First-principles data

## P (R-3m)
PET-OMAD-S+D3(BJ) (machine-learned potential) results
mean atomic volume: 19.3 Å³/atom
lab value: P (Cmce): volume = 19.03 Å³/atom (293 K, diffraction)

## tetragonal Cs₂ScI₅ (P4/mmm), [001] axis strained uniaxially by +0.75%
PET-OMat-S (machine-learned potential) results
mean atomic volume: 52.9 Å³/atom

## monoclinic Cd₃Pb₅O₈ (Cm)
HSE06 results
mean atomic volume: 18.3 Å³/atom

## cubic Zr₃Pd (Pm3̄n)
r2SCAN results
mean atomic volume: 20.5 Å³/atom

## monoclinic Ag₂CdSiSSe₃ (Cm)
r2SCAN results
mean atomic volume: 24.8 Å³/atom

## orthorhombic Rb₂CuPo₂ (Ibam), +1.5% (001) biaxial strain
PET-MAD-S 1.6 (machine-learned potential) results
mean atomic volume: 40.5 Å³/atom

## monoclinic ruthenia (C2/m), +0.5% (001) biaxial strain
r2SCAN results
mean atomic volume: 11.2 Å³/atom
lab value: unstrained RuO2 (P42/mnm): volume = 10.46 Å³/atom (diffraction)

## CO2-III (Cmce)
rVV10 results
remark: doubtful: two programs disagree under rVV10
mean atomic volume: 13.7 Å³/atom
lab value: CO2 (Pa-3): volume = 14.82 Å³/atom (150 K, diffraction)

## tetragonal dicalcium stannate (I4/mmm)
r2SCAN results
mean atomic volume: 13.8 Å³/atom
lab value: Ca2SnO4 (Pbam): volume = 13.02 Å³/atom (diffraction)

## monoclinic IrCoNi₂Al₄ (Cm)
PBEsol results
mean atomic volume: 12.1 Å³/atom

## Au2PdAg (Fm-3m)
PET-OMat-S (machine-learned potential) results
mean atomic volume: 17.3 Å³/atom

## NiAs-type baria, -2.4% (112̄0) biaxial strain
WC results
mean atomic volume: 19.7 Å³/atom

## UNi2B2C (I4/mmm), +1.5% uniaxial strain along [110]
CHGNet 0.3.0 (machine-learned potential) results
mean atomic volume: 10.7 Å³/atom

## trigonal W₂Mo₂SSe₇ (P3m1), +1.5% (0001) biaxial strain
GFN1-xTB (tight binding) results
remark: doubtful: it relaxed to a cell whose proportions differ from the given one's by over 8%
mean atomic volume: 19.5 Å³/atom

## Y4AlSb5 (I4/m)
PBEsol results
mean atomic volume: 27.8 Å³/atom

## Sc7BiO4Se8 (I4mm)
PBEsol results
mean atomic volume: 19.2 Å³/atom

## ramsdellite TiO2 (Pnma), +1.2% uniaxial strain along [001]
r2SCAN results
mean atomic volume: 11.4 Å³/atom
lab value: unstrained TiO2 (Pnma): volume = 11.43 Å³/atom (diffraction)

## cubic perovskite SrTaO3 (Pm-3m), +1.5% biaxial strain in the (110) plane
PET-MAD-S 1.6 (machine-learned potential) results
mean atomic volume: 13.3 Å³/atom

## BaMg2Si2O7 (C2/c)
r2SCAN results
mean atomic volume: 13.2 Å³/atom
lab value: volume = 13.19 Å³/atom (diffraction)

## monoclinic Nb₈Co₄SnSb₃ (Cm)
r2SCAN results
mean atomic volume: 17.6 Å³/atom

## tetragonal BaCuAsF (P4/nmm)
r2SCAN+D3(BJ)-ATM results
mean atomic volume: 20.1 Å³/atom

## Hf3NiO (Cmcm)
BEEF-vdW results
mean atomic volume: 15.7 Å³/atom

## hexagonal zinc telluride (P6₃/mmc)
r2SCAN results
mean atomic volume: 23.7 Å³/atom
lab value: ZnTe (F-43m): volume = 28.22 Å³/atom (diffraction)

## trigonal Ga₂Al₂NP₃ (P3m1)
LAK results
mean atomic volume: 18.2 Å³/atom

## TiAl3-type Pd₃In, [100] axis strained uniaxially by +1.5%
r2SCAN results
mean atomic volume: 16.1 Å³/atom

## tetragonal beryllium telluride (P4₂/mnm)
PET-OMat-S (machine-learned potential) results
mean atomic volume: 23.9 Å³/atom

## C18H14O2Se2 (P-1)
r2SCAN+D3(BJ) results
mean atomic volume: 10.6 Å³/atom

## triclinic C₅H₃ClN₂O₂ (P1), at 4 GPa
rVV10 results
mean atomic volume: 9.6 Å³/atom
lab value: C5H3ClN2O2 (P1) at ambient pressure: volume = 11.50 Å³/atom (100 K, diffraction)

## monoclinic Cr₂Rh₂CoNi (Pm)
PBEsol results
mean atomic volume: 11.6 Å³/atom

## orthorhombic K₂Al₂O₂TeS (Pmm2)
SevenNet-0 (machine-learned potential) results
mean atomic volume: 22.8 Å³/atom

## tetragonal WAu₄ (I4/m), [100] axis strained uniaxially by +1%
PBEsol results
mean atomic volume: 16.8 Å³/atom

## Cd2Zn3Se3Te2 (R3m)
Stillinger-Weber (force field) results
mean atomic volume: 26.8 Å³/atom